Simulation summary

formula  symmetry  system  functional  remark  result  measured
monoclinic Mn2FeTe4  C2/m, #12  -  PET-OMat-S (machine-learned potential)  -  shear modulus (Hill average) 27.44 GPa; Young's modulus (Hill average) 66.09 GPa; Poisson's ratio (Hill average) 0.204; longitudinal speed of sound in a polycrystal 3.261 km/s; transverse speed of sound in a polycrystal 1.988 km/s; elastic Debye temperature 229.5 K  -
MgPb2SnTe3S  Pm  -  PET-MAD-S 1.6 (machine-learned potential)  -  shear modulus (Hill average) 17.11 GPa; Young's modulus (Hill average) 43.46 GPa; Poisson's ratio (Hill average) 0.270; longitudinal speed of sound in a polycrystal 2.885 km/s; transverse speed of sound in a polycrystal 1.619 km/s; elastic Debye temperature 170.9 K  -
RbLiZnTe2  I-4m2  on the lattice of KLiZnTe2  GGA-PBEsol  -  shear modulus (Hill average) 15.48 GPa; Young's modulus (Hill average) 39.21 GPa; elastic constant C11 60.40 GPa; elastic constant C12 11.05 GPa; elastic constant C13 17.07 GPa  -
Co2PtNi2Al5  P4mm  -  SevenNet-l3i5 (machine-learned potential)  -  shear modulus (Hill average) 46.15 GPa; Young's modulus (Hill average) 126.9 GPa; elastic constant C11 207.5 GPa; elastic constant C12 149.5 GPa; elastic constant C13 154.7 GPa; elastic constant C33 188.5 GPa  -
rhombohedral In2MgSiSe6  R-3, #148  -  SevenNet-l3i5 (machine-learned potential)  -  shear modulus (Hill average) 19.97 GPa; Young's modulus (Hill average) 52.39 GPa; elastic constant C11 75.79 GPa; elastic constant C12 31.61 GPa; elastic constant C13 29.32 GPa; elastic constant C33 85.15 GPa  -
tetragonal Ga2RuNiZr8  P422, #89  -  r²SCAN  -  shear modulus (Hill average) 22.17 GPa; Young's modulus (Hill average) 62.50 GPa; elastic constant C11 175.5 GPa; elastic constant C12 103.7 GPa; elastic constant C13 83.29 GPa; elastic constant C33 151.9 GPa  -
rhombohedral Pr2SeH4  R-3m, #166  -  MACE-MPA-0 (machine-learned potential)  -  shear modulus (Hill average) 47.94 GPa; Young's modulus (Hill average) 118.3 GPa; elastic constant C11 162.3 GPa; elastic constant C12 45.15 GPa; elastic constant C13 28.25 GPa; elastic constant C33 141.4 GPa  -
TaNbW6  Cmmm  -  PET-OMAD-S (machine-learned potential)  -  shear modulus (Hill average) 99.53 GPa; Young's modulus (Hill average) 265.0 GPa; highest zone-centre vibration of the computed cell 236.7 cm⁻¹; energy relative to the P4/mmm order -0.033 meV/atom; Poisson's ratio (Hill average) 0.331; longitudinal speed of sound in a polycrystal 4.713 km/s  -
AgCu8  I4/mmm  -  PET-OMat-S (machine-learned potential)  -  shear modulus (Hill average) 40.93 GPa; Young's modulus (Hill average) 111.4 GPa; elastic constant C11 194.9 GPa; elastic constant C12 84.55 GPa; elastic constant C13 123.3 GPa; elastic constant C33 150.8 GPa  -
monoclinic AgNiCo2  P21/m, #11  -  PET-OMat-S (machine-learned potential)  -  shear modulus (Hill average) 58.64 GPa; Young's modulus (Hill average) 155.7 GPa; Poisson's ratio (Hill average) 0.328; longitudinal speed of sound in a polycrystal 4.947 km/s; transverse speed of sound in a polycrystal 2.504 km/s; elastic Debye temperature 358.9 K  -
monoclinic antimony(III) iodide (SbI3)  C2/m, #12  in the RuI3 lattice  r2SCAN+rVV10  -  shear modulus (Hill average) 19.20 GPa; Young's modulus (Hill average) 51.49 GPa; Poisson's ratio (Hill average) 0.341  -
CaPdAlGe  R3m  -  PET-MAD-S 1.6 (machine-learned potential)  -  shear modulus (Hill average) 33.52 GPa; Young's modulus (Hill average) 86.68 GPa; elastic constant C11 142.0 GPa; elastic constant C12 69.48 GPa; elastic constant C13 34.87 GPa; elastic constant C33 92.48 GPa  -
cubic BiPu4As3  Pm-3m, #221  -  PET-OMat-S (machine-learned potential)  -  shear modulus (Hill average) 37.81 GPa; Young's modulus (Hill average) 95.05 GPa; elastic constant C11 175.0 GPa; elastic constant C12 10.26 GPa; elastic constant C44 21.08 GPa; Poisson's ratio (Hill average) 0.257  -
cubic NS2  Im-3, #204  -  MACE-MPA-0+D3(BJ) (machine-learned potential)  -  shear modulus (Hill average) 8.13 GPa; Young's modulus (Hill average) 21.35 GPa; elastic constant C11 39.46 GPa; elastic constant C12 8.75 GPa; elastic constant C44 5.16 GPa; Poisson's ratio (Hill average) 0.313  -
rhombohedral mercury(II) selenide (HgSe)  R3m, #160  -  PET-MAD-S 1.6 (machine-learned potential)  -  shear modulus (Hill average) 12.70 GPa; Young's modulus (Hill average) 34.90 GPa; elastic constant C11 65.33 GPa; elastic constant C12 40.16 GPa; elastic constant C13 32.87 GPa; elastic constant C33 74.19 GPa  HgSe (F-43m): shear modulus = 14.8 GPa (isotropic average of measured elastic constants)
Ag5Si  Amm2  -  PET-MAD-S 1.6 (machine-learned potential)  -  shear modulus (Hill average) 25.14 GPa; Young's modulus (Hill average) 69.11 GPa; Poisson's ratio (Hill average) 0.374; longitudinal speed of sound in a polycrystal 3.672 km/s; transverse speed of sound in a polycrystal 1.645 km/s; elastic Debye temperature 215.3 K  -
cubic In2Fe6N  Fm-3m, #225  -  MACE-MPA-0 (machine-learned potential)  -  shear modulus (Hill average) 65.52 GPa; Young's modulus (Hill average) 173.1 GPa; elastic constant C11 212.6 GPa; elastic constant C12 134.9 GPa; elastic constant C44 92.99 GPa; Poisson's ratio (Hill average) 0.321  -
orthorhombic TaV2Ge6  C222, #21  -  MACE-MPA-0 (machine-learned potential)  -  shear modulus (Hill average) 109.9 GPa; Young's modulus (Hill average) 271.4 GPa; Poisson's ratio (Hill average) 0.234; longitudinal speed of sound in a polycrystal 6.046 km/s; transverse speed of sound in a polycrystal 3.561 km/s; elastic Debye temperature 473.3 K  -
rhombohedral sodium bismuth disulfide (NaBiS2)  R3m, #160  -  PET-OMat-S (machine-learned potential)  -  shear modulus (Hill average) 14.47 GPa; Young's modulus (Hill average) 38.65 GPa; elastic constant C11 76.95 GPa; elastic constant C12 22.95 GPa; elastic constant C13 19.76 GPa; elastic constant C33 74.23 GPa  -
tetragonal AlCu2Ag  P4/mmm, #123  -  MACE-MPA-0 (machine-learned potential)  -  shear modulus (Hill average) 39.57 GPa; Young's modulus (Hill average) 107.0 GPa; elastic constant C11 156.3 GPa; elastic constant C12 95.62 GPa; elastic constant C13 111.8 GPa; elastic constant C33 132.8 GPa  -
rhombohedral ordered RuSi0.75Ge0.25  R3, #146  -  MACE-MPA-0 (machine-learned potential)  -  shear modulus (Hill average) 107.3 GPa; Young's modulus (Hill average) 266.2 GPa; elastic constant C11 341.7 GPa; elastic constant C12 110.6 GPa; elastic constant C13 73.43 GPa; elastic constant C33 341.6 GPa  -
rhombohedral Al3CuNb2  R-3m, #166  -  r²SCAN  -  shear modulus (Hill average) 125.3 GPa; Young's modulus (Hill average) 298.9 GPa; elastic constant C11 323.6 GPa; elastic constant C12 68.75 GPa; elastic constant C13 82.12 GPa; elastic constant C33 348.6 GPa  -
tetragonal cadmium aluminum oxide (CdAl2O4)  P-42m, #111  in the CdGa2O4 lattice  r²SCAN  -  shear modulus (Hill average) 45.72 GPa; Young's modulus (Hill average) 116.8 GPa; elastic constant C11 125.8 GPa; elastic constant C12 81.39 GPa; elastic constant C13 56.06 GPa  -
hexagonal NiAgCo4  P-6m2, #187  -  MACE-MPA-0 (machine-learned potential)  -  shear modulus (Hill average) 69.21 GPa; Young's modulus (Hill average) 181.3 GPa; elastic constant C11 280.7 GPa; elastic constant C12 134.1 GPa; elastic constant C13 75.99 GPa; elastic constant C33 300.4 GPa  -
triclinic Zn3GeO4  P1, #1  -  SevenNet-0 (machine-learned potential)  -  shear modulus (Hill average) 24.41 GPa; Young's modulus (Hill average) 64.97 GPa; Poisson's ratio (Hill average) 0.331; longitudinal speed of sound in a polycrystal 4.565 km/s; transverse speed of sound in a polycrystal 2.296 km/s; elastic Debye temperature 311.4 K  -
trigonal SrNaSbCl6  P312, #149  -  MACE-MPA-0+D3(BJ) (machine-learned potential)  -  shear modulus (Hill average) 8.26 GPa; Young's modulus (Hill average) 21.64 GPa; elastic constant C11 32.98 GPa; elastic constant C12 17.21 GPa; elastic constant C13 12.66 GPa; elastic constant C33 23.73 GPa  -
Fe7Co9  I4/mmm  -  EAM (force field)  -  shear modulus (Hill average) 42.33 GPa; Young's modulus (Hill average) 115.9 GPa; elastic constant C11 159.6 GPa; elastic constant C12 143.3 GPa; elastic constant C13 138.7 GPa; elastic constant C33 169.1 GPa  -
orthorhombic IrSeBr  Pmmn, #59  -  rVV10  -  shear modulus (Hill average) 26.98 GPa; Young's modulus (Hill average) 66.50 GPa; Poisson's ratio (Hill average) 0.232  -
tetragonal Cu2Cs3I  P4/mmm, #123  in the Cs3Au2I lattice  MACE-MPA-0+D3(BJ) (machine-learned potential)  -  shear modulus (Hill average) 5.94 GPa; Young's modulus (Hill average) 15.05 GPa; elastic constant C11 22.00 GPa; elastic constant C12 5.51 GPa; elastic constant C13 6.39 GPa; elastic constant C33 16.71 GPa  -
trigonal Zn3Cd3Se5Te  P3m1, #156  -  Stillinger-Weber (force field)  -  shear modulus (Hill average) 29.13 GPa; Young's modulus (Hill average) 75.28 GPa; elastic constant C11 109.3 GPa; elastic constant C12 43.99 GPa; elastic constant C13 35.45 GPa; elastic constant C33 96.62 GPa  -
Fe4Ni3Mn  Pmmm  -  r²SCAN  doubtful  shear modulus (Hill average) 43.68 GPa; Young's modulus (Hill average) 120.4 GPa; Poisson's ratio (Hill average) 0.378; longitudinal speed of sound in a polycrystal 5.256 km/s; transverse speed of sound in a polycrystal 2.328 km/s; elastic Debye temperature 344.5 K  -
hexagonal Al4MgSr  P6/mmm, #191  in the SrMgGa4 lattice  PET-OMat-S (machine-learned potential)  -  shear modulus (Hill average) 25.16 GPa; Young's modulus (Hill average) 65.41 GPa; Poisson's ratio (Hill average) 0.300; longitudinal speed of sound in a polycrystal 5.618 km/s; transverse speed of sound in a polycrystal 3.003 km/s; elastic Debye temperature 357.4 K  -